formula & space group & case & method & remark & result & measured \\
\hline
YTi2CoIr & I4mm & - & r²SCAN & - & EFG Vzz (Ir) -9.66 ×10²¹ V/m²; ηQ(Ir) 0.00 & - \\
monoclinic BaZn2(PO4)2 & P21/c & evaluated at temperature T = 300 K & r²SCAN & - & median mean free path of heat-carrying phonons 26 nm; median phonon lifetime (heat-carrying modes) 12 ps & - \\
orthorhombic NbVPt2 & Cmmm & - & r2SCAN+SOC & - & magnetic anisotropy energy density 1.02 MJ/m³; magnetic anisotropy energy (MAE) 0.39 meV per magnetic atom & - \\
tetragonal YAu2Zn4 & P42/mnm & - & r²SCAN & - & EFG Vzz (Au) 19.6 ×10²¹ V/m²; ηQ(Au) 0.55; Au quadrupolar coupling constant CQ (absolute value) 260 MHz; highest ν_NQR(Au) 136 MHz & - \\
tetragonal CaCu2Ga2 & P4/nmm & - & r²SCAN & - & G 23.5 GPa; E 64.2 GPa; AU 2.3 & - \\
tetragonal PbTiO3(210)/cation-ordered rock-salt Li3NbO4(100) heterojunction & - & - & r2SCAN+rVV10 with HSE06 band edges & - & VBO (film relative to the substrate) 1.74 eV; CBO (film relative to the substrate) -0.90 eV & - \\
Pd5SbSe2 & I4/mmm & - & r2SCAN+rVV10 & - & G 19.8 GPa; AU 1.7 & - \\
monoclinic Tl3BSe3 & P21/m & vacancy on the B sublattice (VB) & HSE & - & (1−/3−) transition level above the valence band 0.72 eV; (1−/3−) transition level below the conduction band 0.51 eV & - \\
Ca2NbO4 & Pbam & - & r²SCAN & - & Pugh's ductility index (B/G) 2.04; speed of longitudinal sound waves 7.30 km s⁻¹; speed of sound (transverse waves) 3.97 km s⁻¹; average acoustic velocity 4.43 km s⁻¹; TD 566 K; lower limit of lattice thermal conductivity 1.6 W/(m K) & - \\
tetragonal Mn2NiPt9 & P4/mmm & - & r²SCAN & - & Ni quadrupolar coupling constant CQ (absolute value) 22.1 MHz; highest ν_NQR(Ni) 11.1 MHz & - \\
tetragonal Ca2ZnN2 & I4/mmm & Mn incorporated on the Zn sublattice (MnZn), in the growth regime where the defect forms most readily & r2SCAN with HSE06 band edges & further charges may be stable & defect formation enthalpy with the Fermi energy at midgap 0.93 eV & - \\
tetragonal InCrSeF2 & P4/mmm & - & r²SCAN & - & magnetic Curie temperature 190 K; magnetic transition temperature from mean-field theory (MFT) 284 K; θCW 284 K; magnon band width 70 meV; magnon stiffness 126 meV Å²; magnetic exchange stiffness (Aex) 2.2 pJ/m & - \\
SrV3O9 & C2221 & - & r2SCAN shifted to the HSE06 gap & - & index of refraction at 589 nm 1.51 & - \\
tetragonal LaAu4In2 & I4/mmm & - & r²SCAN & - & Au quadrupolar coupling constant CQ (absolute value) 29.1 MHz; highest ν_NQR(Au) 14.6 MHz & - \\
monoclinic K3Co2F7 & C2 & evaluated at temperature T = 300 K & r2SCAN+U & - & percent 4-phonon contribution to τ⁻¹ of heat-carrying phonons 20; coherences' conductivity κC as a percentage of total lattice thermal conductivity 24 & - \\
tetragonal Ba2Pt4AuSn3 & P-4m2 & - & r²SCAN & - & Au quadrupolar coupling constant CQ (absolute value) 114 MHz; highest ν_NQR(Au) 57.0 MHz & - \\
orthorhombic MnNi3 & Cmmm & - & r2SCAN+SOC & - & magnetic anisotropy energy density 0.14 MJ/m³; magnetic anisotropy energy (MAE) 0.0099 meV per magnetic atom; μ₀H_a 0.24 T; κ (magnetic hardness) 0.28; theoretical maximum energy product 237 kJ/m³ & MnNi3 (L1_2, Pm-3m): magnetic anisotropy constant 0.03 MJ/m³ \\
Ba2IrGe & Cm & - & r2SCAN+rVV10 & - & shortest Ir–Ge bond length 2.51 Å; shortest Ba–Ir bond length 3.30 Å & - \\
RbCoUS3 & Cmcm & - & r²SCAN & - & magnetization M 0.00 μB per atom & - \\
orthorhombic TaNiTe5 & Cmcm & free carriers (electrons) & r2SCAN+SOC & The undoped crystal's own electrons and holes change the coefficient by 10 μV/K or more up to 10²⁰ per cm³ at 300 K, up to 10²⁰ at 600 K and up to 10²¹ at 900 K, and the second set's often at heavier doping and lower temperature too. Those values hang on the overlap, and on giving electrons and holes the same relaxation time. r2SCAN can close a real gap. HSE06 gives these bands no gap & thermopower at 300 K for a doping level of 1e+18 cm⁻³ -2 μV/K; thermopower at 300 K for a doping level of 1e+19 cm⁻³ -2 μV/K; thermopower at 300 K for a doping level of 1e+20 cm⁻³ -2 μV/K; thermopower at 300 K for a doping level of 1e+21 cm⁻³ 0 μV/K & - \\
monoclinic Pd4Pt3Ag & C2/m & - & r2SCAN+SOC & - & magnetic anisotropy energy density 3.92 MJ/m³; magnetic anisotropy energy (MAE) 0.43 meV per magnetic atom; μ₀H_a 40 T; κ (magnetic hardness) 9.04; theoretical maximum energy product 12 kJ/m³ & - \\
orthorhombic Y6Pd5Au & Immm & 197Au Mössbauer resonance & r²SCAN & - & nuclear quadrupole splitting of Au -0.07 mm/s & - \\
orthorhombic LaFeSi2 & Cmcm & - & r2SCAN+SOC & - & mL(Fe) with the spin axis along [1 0.05 0.60] 0.071 μB; mL(Fe) with the spin axis along [−0.60 1 −0.51] 0.062 μB & - \\
hexagonal La3BeCrS7 & P63 & - & r²SCAN & - & magnetic transition temperature from mean-field theory (MFT) 176 K; θCW -135 K; magnon band width 35 meV; maximum spin-wave velocity 16 km s⁻¹ & - \\
tetragonal Sr2CaLaIr & P4/mmm & - & r²SCAN & - & EFG Vzz (Ir) 20.6 ×10²¹ V/m²; ηQ(Ir) 0.00; Ir quadrupolar coupling constant CQ (absolute value) 405 MHz; highest ν_NQR(Ir) 203 MHz & - \\
trigonal Ca5Ta4O15 & P-3c1 & free carriers (electrons) & r2SCAN+SOC & - & thermopower at 300 K for a doping level of 1e+18 cm⁻³ -557 μV/K; thermopower at 300 K for a doping level of 1e+19 cm⁻³ -360 μV/K; thermopower at 300 K for a doping level of 1e+20 cm⁻³ -175 μV/K; thermopower at 300 K for a doping level of 1e+21 cm⁻³ -105 μV/K & - \\
MgCoFeO4 & P4122 & - & r2SCAN+U & - & G 84.7 GPa; E 222 GPa; Poisson coefficient 0.31; density 4.87 g/cc; bulk modulus of elasticity 194 GPa; AU 0.25 & - \\
monoclinic K2(OH)Br & P21/m & Cl incorporated on the O sublattice (ClO), in the growth regime where the defect forms most readily & r2SCAN with HSE06 band edges & - & formation energy at the VBM for charge state +1 0.10 eV & - \\
La2RhCuAu & P21/m & - & r²SCAN & - & EFG Vzz (Au) -17.0 ×10²¹ V/m²; ηQ(Au) 0.70; Au quadrupolar coupling constant CQ (absolute value) 224 MHz; highest ν_NQR(Au) 121 MHz & - \\
monoclinic Ni2Pd3Pt2 & C2/m & - & r2SCAN+SOC & - & magnetic anisotropy energy density 2.41 MJ/m³; magnetic anisotropy energy (MAE) 0.74 meV per magnetic atom; μ₀H_a 14 T & - \\
monoclinic La4AgAl & P21/m & - & r²SCAN & - & 44 component of the elastic stiffness tensor in Voigt notation 12.8 GPa; 25 component of the elastic stiffness tensor in Voigt notation 2.9 GPa & - \\
trigonal CuScS2 & P3m1 & - & GW (G0W0 from r2SCAN) & - & calculated minimum vertical gap between the valence and conduction bands 2.78 eV; bandgap calculated with spin–orbit coupling (SOC) 2.00 eV; calculated direct gap Eg,dir with spin-orbit coupling included 2.77 eV & smallest direct gap 2.3 eV (optical absorption), band gap 1.8 eV (optical absorption) \\